{"compound": "tetragonal Mo₂N", "space_group": "I4₁/amd, tetragonal", "system": "-1% axial strain in the [001] direction", "method": "DFT (LDA)", "density of states within about 0.2 eV of the Fermi energy [states/eV per atom]": 0.656, "E_strain [meV per atom]": 1.212, "applied uniaxial stress (σ > 0 for tension) [GPa]": -3.192}
{"compound": "Mg2CoZnO4", "space_group": "P4mm", "method": "MACE-MPA-0 (machine-learned potential)", "remark": "not the ground state", "modulus of rigidity (Hill average) [GPa]": 76.18, "polycrystalline Young's modulus (Hill) [GPa]": 196.2, "second-order elastic constant C11 [GPa]": 279.7, "second-order elastic constant C12 [GPa]": 79.30, "second-order elastic constant C13 [GPa]": 116.0, "second-order elastic constant C33 [GPa]": 207.2}
{"compound": "Mo2S3Se", "space_group": "P3m1", "method": "GFN1-xTB (tight binding)", "remark": "doubtful: it relaxed to a cell whose proportions differ from the given one's by over 8%", "lowest ω_opt(Γ) (< 0 if imaginary) [cm^-1]": 19.82}
{"compound": "akimotoite (MgO₃Si)", "system": "-1% axial strain in the [0001] direction", "measured": "unstrained MgO3Si (R-3): volume = 8.75 Å³/atom (diffraction)", "method": "r²SCAN+rVV10", "V/N [Å³/atom]": 8.6}
{"compound": "wurtzite MgS", "space_group": "P6₃mc, hexagonal", "measured": "MgS (cubic, Fm-3m): density = 2.68 g/cm³ (298 K)", "method": "DFT-PBEsol", "lattice parameter a [Å]": 4.025, "c [Å]": 6.417, "crystallographic density Dx [g/cc]": 2.079, "average nearest-neighbor distance [Å]": 2.444}
{"compound": "rock-salt ScN", "space_group": "Fm-3m", "method": "optB88-vdW", "density of states within about 0.2 eV of the Fermi energy [states/eV per atom]": 0.018, "modulus of rigidity (Hill average) [GPa]": 161.6, "polycrystalline Young's modulus (Hill) [GPa]": 384.8, "second-order elastic constant C11 [GPa]": 411.5, "second-order elastic constant C12 [GPa]": 105.0, "second-order elastic constant C44 [GPa]": 167.5}
{"compound": "Ba2TiSnO6", "space_group": "P4/mmm", "method": "DFT-PBEsol", "crystallographic density Dx [g/cc]": 6.714, "average nearest-neighbor distance [Å]": 2.160, "lattice parameter a [Å]": 4.056, "c [Å]": 8.076, "mean first-shell distance ⟨R⟩ for the Ba site [Å]": 2.855}
{"compound": "cubic AsNa₃S₄", "space_group": "I4̄3m, cubic", "system": "constrained to the Na₃PS₄ lattice", "method": "r²SCAN+D3(BJ)", "calculated Eg (direct) [eV]": 1.813}
{"compound": "monoclinic CoNa₂O₄Pb", "space_group": "C2/m, monoclinic", "method": "DFT-PBE", "formation energy [eV atom⁻¹]": -1.15}
{"compound": "orthorhombic ordered W₀.₇₅Mo₀.₂₅Se₂", "space_group": "Imm2, orthorhombic", "system": "-1% equibiaxial strain in (001)", "method": "r²SCAN+rVV10", "calculated Eg [eV]": 0.87}
{"compound": "SnSi2Ge3", "space_group": "P3m1", "system": "+2.4% uniaxial strain along [1-100]", "method": "PBE+SOC", "density of states within about 0.2 eV of the Fermi energy [states/eV per atom]": 0.031}
{"compound": "cubic Si", "space_group": "Ia3̄, cubic", "system": "(001)-plane biaxial strain: +2%, cell clamped out of plane", "method": "DFT-PBE", "average nearest-neighbor distance [Å]": 2.345, "shortest center-to-vertex distance in the Si coordination polyhedron [Å]": 2.345, "distance from silicon to the furthest atom in its first coordination sphere [Å]": 2.440}
{"compound": "rhombohedral ordered Si₀.₅Ge₀.₅", "space_group": "R3̄m, rhombohedral", "system": "-0.5% equibiaxial strain in (0001)", "method": "PET-MAD-S 1.6 (machine-learned potential)", "V/N [Å³/atom]": 21.2}
{"compound": "rhombohedral Cr₄O₈Pb", "space_group": "R3̄m, rhombohedral", "method": "DFT-r2SCAN", "largest local magnetic moment (spin contribution) [μ_B]": 2.810}
{"compound": "cubic CdO₆V₂", "space_group": "Fm3̄m, cubic", "system": "under 15 GPa", "measured": "CdO6V2 (C2/m) at ambient pressure: density = 4280 kg/m³", "method": "DFT-PBE", "lattice parameter a [Å]": 7.323, "crystallographic density Dx [g/cc]": 5.249, "average nearest-neighbor distance [Å]": 1.915, "shortest center-to-vertex distance in the V coordination polyhedron [Å]": 1.831, "distance from vanadium to the furthest atom in its first coordination sphere [Å]": 1.831, "volumetric strain [%]": -6.545}
{"compound": "ScYO3", "space_group": "P3m1", "method": "DFT-HSE06", "calculated Eg (direct) [eV]": 5.592}
{"compound": "rhombohedral Si₉Sn₅", "space_group": "R3m, rhombohedral", "system": "+1.2% axial strain in the [112̄0] direction", "method": "DFT-PBE", "c [Å]": 71.47, "crystallographic density Dx [g/cc]": 3.885, "average nearest-neighbor distance [Å]": 2.476, "shortest center-to-vertex distance in the Si coordination polyhedron [Å]": 2.352, "distance from silicon to the furthest atom in its first coordination sphere [Å]": 2.631, "average transverse strain [%]": -0.273}
{"compound": "HfZr2TiO8", "space_group": "P-4m2", "method": "DFT-PBEsol", "remark": "doubtful", "hole eff. mass (directional harmonic avg.) [m₀]": 1.540}
{"compound": "tetragonal ordered W₀.₅Mo₀.₅VO₅", "space_group": "P4̄, tetragonal", "system": "+2% strain along [100], no Poisson relaxation", "method": "DFT-r2SCAN", "average nearest-neighbor distance [Å]": 1.730, "shortest center-to-vertex distance in the O coordination polyhedron [Å]": 1.613, "distance from oxygen to the furthest atom in its first coordination sphere [Å]": 1.978}
{"compound": "monoclinic CoO₆Rb₂Te₂", "space_group": "C2/m, monoclinic", "method": "DFT-r2SCAN", "calculated band gap on the k-point mesh, which may exceed the true gap (0 if below 0.1 eV) [eV]": 1.85}
{"compound": "orthorhombic AlGa₂In₃Sb₆", "space_group": "C222, orthorhombic", "method": "DFT-PBEsol", "V/N [Å³/atom]": 31.6}
{"compound": "hexagonal La₇Pd₃", "space_group": "P6₃mc, hexagonal", "method": "DFT-r2SCAN", "formation energy [eV atom⁻¹]": -0.54}
{"compound": "tetragonal CdPbSSe", "space_group": "P4/mmm, tetragonal", "method": "DFT-r2SCAN", "V/N [Å³/atom]": 24.9}
{"compound": "orthorhombic C₂NbSi₂TiZr₂", "space_group": "Pmm2, orthorhombic", "system": "-0.8% equibiaxial strain in (010)", "method": "DFT-r2SCAN", "V/N [Å³/atom]": 15.2}